DFT (PBE) gives WNbV2O8 (Pmmm) a density of states N(E) averaged over approximately EF ± 0.4 eV of 0.488 states/eV per atom, a spin polarization near the Fermi level of 57.75 % and a largest atomic spin magnetic moment of 1.746 Bohr magnetons. DFT (PBEsol) gives MnB2 (P6/mmm, hexagonal) (remark: not the ground state) a density of states N(E) averaged over approximately EF ± 0.4 eV of 0.369 states/eV per atom, a spin polarization near the Fermi level of 2.08 % and a largest atomic spin magnetic moment of 1.899 Bohr magnetons. As measured, MnB2 (P6/mmm) has an ordered moment of 2.6 μB (powder, for Mn, neutron diffraction).